PdNiSi2 (Pmn21), neutral Si-on-Ni antisite, 32-atom cell; DFT (PBE); near-Fermi-level density of states (DOS, window half-width ≈ 0.4 eV) 0.347 states/eV per atom
ordered Hf0.5Zr0.5SnSe4 (C2, #5); DFT (PBEsol); enthalpy of mixing ΔH_mix from the I-4 end members ZrSnSe4 and HfSnSe4 0.021 meV atom⁻¹
GaAlO3 (R-3); DFT (PBEsol); volume 9.1 A^3/atom
ordered Sn0.1Si0.4Ge0.5 (Cm, #8), neutral silicon on the germanium site (site 4 of 5), 30-atom simulation cell, with respect to the elemental phases; DFT-LDA; formation energy E_f 0.03 eV
CsRb3As4O8 (Pm); DFT (PBEsol); enthalpy of mixing ΔH_mix from the Pbcm end members RbAsO2 and CsAsO2 3.664 meV atom⁻¹
ordered Cd0.5Zn0.5Te (P3m1, #156), (11-20) surface, 4.4 Å thick layer; SevenNet-0 (machine-learned potential); E_surf 0.11 J m-2
In3GaAs2Sb2 (Pm), neutral In vacancy (site 2 of 3), 32-atom cell; DFT (PBEsol); near-Fermi-level density of states (DOS, window half-width ≈ 0.4 eV) 0.227 states/eV per atom
ordered Si0.5Ge0.5 (Iba2, #45); DFT (PBE); near-Fermi-level density of states (DOS, window half-width ≈ 0.4 eV) 0.149 states/eV per atom
GeSi9 (R3m), neutral Si vacancy (site 7 of 9), 40-atom cell; DFT (PBEsol); theoretical gap between the highest occupied and lowest unoccupied levels 0.000 eV
C3Si5 (R3m, #160), (11-20) surface, 4.8 Å thick layer; DFT (PBE); work function 4.68 eV
intermetallic CoPt2Cu (Pmmm, #47), (1 1 0) surface, 8.6 Å thick layer; revPBE; theoretical VBM–CBM gap 0.00 eV
Na3Ag2Cl5 (sodium silver chloride) (Immm, #71), (0 1 0) surface, 8.3 Å thick layer; r2SCAN meta-GGA; E_surf 0.21 J m-2
Na4MgTe2Cl2 (I4/mmm, #139), (1 0 0) surface, 11.8 Å thick layer; DFT-LDA; conduction band minimum below the vacuum level 3.29 eV
rock-salt PbTe (Fm-3m, #225); DFT (PBE); volume 35.3 A^3/atom; vs lab value: volume 29.18 Å³/atom (diffraction)
HfZrC2 (P4/mmm), neutral Zr-on-Hf antisite, 32-atom cell, from the pure elements; DFT (PBE); formation energy E_f 0.17 eV
Pb3Si5 (R3m), (11-20) surface, 4.3 Å film; DFT-LDA (remark: doubtful: it includes the strain energy of another functional's geometry); E_surf 0.74 J m-2